Computed values

[r²SCAN] BaMn₂Cu₂Sb₃ [P4mm]: volume = 24.2 Å^3/atom
[r²SCAN+rVV10] TlScZr₂S₆ [P6₃/mcm]: volume = 27.1 Å^3/atom
[r²SCAN] Mn₂PdRhTe₂ [P-4m2]: volume = 20.1 Å^3/atom
[r²SCAN] RbAu₃Se₂ [P-3m1]: volume = 29.7 Å^3/atom; vs lab value: volume 28.17 Å³/atom (diffraction)
[r²SCAN] RbNaNiAs2 [Cmcm]: volume = 24.1 Å^3/atom
[r²SCAN] LiFeH₂ [P4/mmm]: volume = 7.8 Å^3/atom
[r²SCAN] AgXeF4 [Pmna]: volume = 18.1 Å^3/atom
[HSEsol] CsScCl₃ [P6₃/mmc]: volume = 28.1 Å^3/atom; vs lab value: volume 28.28 Å³/atom (diffraction)
[r²SCAN] La₂TiO₄ [I4/mmm]: volume = 13.9 Å^3/atom
[optB86b-vdW] AuTe2Br [Cmcm]: volume = 28.5 Å^3/atom
[r²SCAN] Cu₂Be [I4/mcm]: volume = 10.2 Å^3/atom
[r²SCAN+U] BaEr2CoO5 [Immm]: volume = 13.5 Å^3/atom; vs lab value: volume 13.67 Å³/atom (diffraction)
[PBE] CaLa₃CuSb₄ [R3m]: volume = 31.6 Å^3/atom
[r²SCAN+U+rVV10] KVMoCl₆ [P1]: volume = 27.6 Å^3/atom
[r²SCAN] Y₂Re₃Ru [R-3m]: volume = 18.4 Å^3/atom
[PBE] CaTiH₃ [Pm-3m]: volume = 11.0 Å^3/atom
[r²SCAN] NiRhAs [P4/nmm]: volume = 13.1 Å^3/atom; vs lab value: volume 13.05 Å³/atom (diffraction)
[r²SCAN] AuAlS2 [I-42d]: volume = 20.8 Å^3/atom
[r²SCAN] K2Au2SnS4 [Fddd]: volume = 27.2 Å^3/atom; vs lab value: K2Au2SnS4 (P-1): volume 26.85 Å³/atom (diffraction)
[r²SCAN] MgBe₃Si₄N₈ [P2₁]: volume = 8.9 Å^3/atom
[r²SCAN+rVV10] TlAgPbTe₂ [R-3m]: volume = 31.3 Å^3/atom
[r²SCAN] K₄IrO₄ [I4/m]: volume = 18.2 Å^3/atom
[r²SCAN] BaMg2Sb2 [P-3m1]: volume = 32.6 Å^3/atom; vs lab value: volume 31.92 Å³/atom (diffraction)
[r²SCAN] SmMgZn2 [Fm-3m]: volume = 20.2 Å^3/atom
[r²SCAN+U] Ca₂VO₄ [P2₁/c]: volume = 13.2 Å^3/atom
[PBE] LiGdTl [P63/mmc]: volume = 24.7 Å^3/atom
[PBE] LaZn₂Al [Cmcm]: volume = 21.9 Å^3/atom
[r²SCAN] La₂Al₃SiH₂ [P1]: volume = 18.2 Å^3/atom
[r²SCAN] RbCdGeAs₂ [P-1]: volume = 28.1 Å^3/atom; vs lab value: volume 27.30 Å³/atom (173 K, diffraction)
[r²SCAN] ThSbN [P4/nmm], non-spin-polarized: volume = 23.6 Å^3/atom
[rev-vdW-DF2] Cu₅Te₂ [R-3m]: volume = 17.9 Å^3/atom
[r²SCAN] Ti₃NbSb₄ [P-3m1]: volume = 22.1 Å^3/atom